Mg₃SnSe₂Te₂ [Pmmm] | MS2 | volume 24.9 Å^3/atom
In₃Ag₅O₄ [Cm] | rev-vdW-DF2 | average distance from the Ag site to its 2 nearest neighbors 2.086 Å
Sn₂CSi₅ [Cmm2], -3% uniaxial strain along [100], other dimensions held | PBEsol | nearest-neighbor distance averaged over all atoms 2.171 Å | distance from carbon to the closest atom in its first coordination shell 1.946 Å | maximum first-shell C–neighbour separation r_max 1.946 Å
barium hypomanganate [R3̄m] | HSE06 | largest on-site spin moment 1.786 Bohr magnetons
beta-K₂Hg₃Ge₂S₈, +1.12% shear strain between [001] and [010] | PBE | nearest-neighbor distance averaged over all atoms 2.413 Å | distance from germanium to the closest atom in its first coordination shell 2.189 Å | maximum first-shell Ge–neighbour separation r_max 2.283 Å
LaAlH₆ [R3̄m], +0.5% biaxial strain in the (0001) plane | HSE06 | computed Eg^dir 4.132 eV
Cs₂WI₆ [Fm3̄m] | r²SCAN | lowest q = 0 optical phonon frequency ν_opt (minus sign if imaginary) 26.67 1/cm
silver monohydride [P6₃mc] | HSEsol | computed energy band gap 1.59 eV
CdCuS2 [P3m1] | PET-OMat-S (machine-learned potential) | stiffness matrix element C44 10.77 GPa | ν_VRH 0.393 | longitudinal wave velocity of the polycrystalline aggregate 4.185 km/s | transverse elastic wave velocity in the polycrystal 1.760 km/s | Debye temperature (elastic) 213.0 K
InGaN₂ [Ima2] | HSE06@PBE | computed energy band gap 1.09 eV [expt.: In0.5Ga0.5N (alloy, wurtzite, P63mc): band gap 1.75 eV (film, 295 K, optical absorption)]
InGaAlN₃ [Cm] | r²SCAN | computed energy band gap 1.55 eV
AgCu₄NiSn₂ [Amm2] | PBEsol | computed energy band gap 0.00 eV
Cd₂SSe [P3m1], -1.5% biaxial strain in the (11-20) plane | PBE | volume 27.8 Å^3/atom
monoclinic scandium(III) oxide | PBEsol | shortest Sc–X distance (X any atom) 2.027 Å
BaAl₂B₂O₇ [R32], -3% biaxial strain in the (0001) plane | CHGNet 0.3.0 (machine-learned potential) | total energy per atom referenced to zero strain 7.317 meV/atom | ⟨σ∥⟩ (tension positive) -2.726 GPa
Ge2Al2O5 [P-3m1], on the lattice of Ge2Ga2O5 | rVV10 | nearest-neighbor distance averaged over all atoms 2.133 Å | average distance from the Al site to its 3 nearest neighbors 1.909 Å
chromous fluoride [P2₁/c], +2.25% uniaxial strain along [100] | r²SCAN (remark: doubtful) | direction-averaged hole mass mh (harmonic mean) 5.195 m0
hexagonal diamond Si [P63/mmc], +1% uniaxial strain along [1-100] | SCC-DFTB (tight binding) | total energy per atom referenced to zero strain 1.019 meV/atom | σ (uniaxial, tension positive) 1.602 GPa
In5As4Sb [Cm] | PBEsol | a 14.44 Å | unit cell dimension b 4.359 Å | cell length c 10.67 Å | density 5.658 g/cc | nearest-neighbor distance averaged over all atoms 2.647 Å | angle between the a and c axes of the conventional cell 119.6 degrees
Ta3AlC2 [P63/mmc] | r²SCAN | computed energy band gap 0.00 eV
cubic gallium mononitride, at 4 GPa | mBJ | computed Eg^dir 2.850 eV [expt.: GaN (zincblende, F-43m) at ambient pressure: band gap 3.28 eV]
B8N7P [Fmm2] | rev-vdW-DF2 | a 5.216 Å | unit cell dimension b 13.25 Å | cell length c 9.035 Å | density 2.292 g/cc | nearest-neighbor distance averaged over all atoms 1.487 Å
Ge3Si [P-6m2], -2% uniaxial strain along [0001] | r²SCAN | volume 21.7 Å^3/atom
CsBaI₃ [Pnma], -1.5% uniaxial strain along [001] | HSE06@PBE | computed Eg^dir 4.707 eV
Nb3Mn8Al [P3m1] | PBE | largest on-site spin moment 1.080 Bohr magnetons
rhombohedral perovskite lanthanum aluminum oxide, at 6 GPa | r²SCAN | computed energy band gap 4.51 eV [expt.: LaAlO3 (R-3c) at ambient pressure: band gap 5.6 eV (single crystal, optical measurement)]
BaCaTi₂O₆ [Fm3̄m], -1.5% biaxial strain in the (111) plane | r²SCAN (remark: doubtful: the result may have an error that comes from the set-up or the analysis) | effective mass of electrons 0.60 m0
YBiIn₂O₆ [P3̄m1] | HSE06@PBE | computed Eg^dir 3.696 eV
TiTaSi4 [F222], -4.5% biaxial strain in the (001) plane, other dimensions held | PBE | nearest-neighbor distance averaged over all atoms 2.516 Å | distance from tantalum to the closest atom in its first coordination shell 2.560 Å | maximum first-shell Ta–neighbour separation r_max 2.691 Å
ScTaO4 [P-4m2], on the lattice of AlTaO4 | HSE06 | computed energy band gap 4.12 eV
HfSiC₂ [P6₃mc], -0.8% biaxial strain in the (0001) plane | HSE06 | computed energy band gap 1.55 eV
hexagonal yttrium(III) oxide [P3̄m1], +3% biaxial strain in the (11-20) plane | MACE-MPA-0 (machine-learned potential) | volume 14.3 Å^3/atom [expt.: unstrained Y2O3 (Ia-3): volume 14.87 Å³/atom (diffraction)]